At the r²SCAN level, VW₂AlB₄ (space group Pmmm) (no spin) shows an atomic volume of 10 Å^3/atom. At the r2SCAN+rVV10 level, Be₃HCl₅ (space group Cc) shows an atomic volume of 20 Å^3/atom. At the r2SCAN+rVV10 level, germanium telluride (space group R3̄m) shows an atomic volume of 28 Å^3/atom. As measured, GeTe (Fm-3m) has a volume of 27.27 Å³/atom (diffraction). At the r2SCAN+U+rVV10 level, MnC₂O₄ (space group P2₁/c) shows an atomic volume of 11 Å^3/atom.